W (Im-3m)
functional: DFT-LDA
V/N: 15.4 Å³ per atom
measured: volume = 15.85 Å³/atom (298 K, diffraction)

LiBaF3 (Pm-3m), neutral F vacancy, 40-atom cell
functional: GGA-PBEsol
total magnetic moment per cell: 1 μ_B
maximum local spin moment: 0.031 μ_B

krutaite (CuSe₂), (001) facet, film 6.1 angstroms in thickness
functional: DFT-LDA
density of states N(E) averaged over approximately EF ± 0.2 eV: 0.850 states/eV per atom

(11-20)-oriented B₂NP surface (R3m, #160), film 7.2 angstroms in thickness
functional: HSE06 hybrid DFT
calculated bandgap: 1.05 eV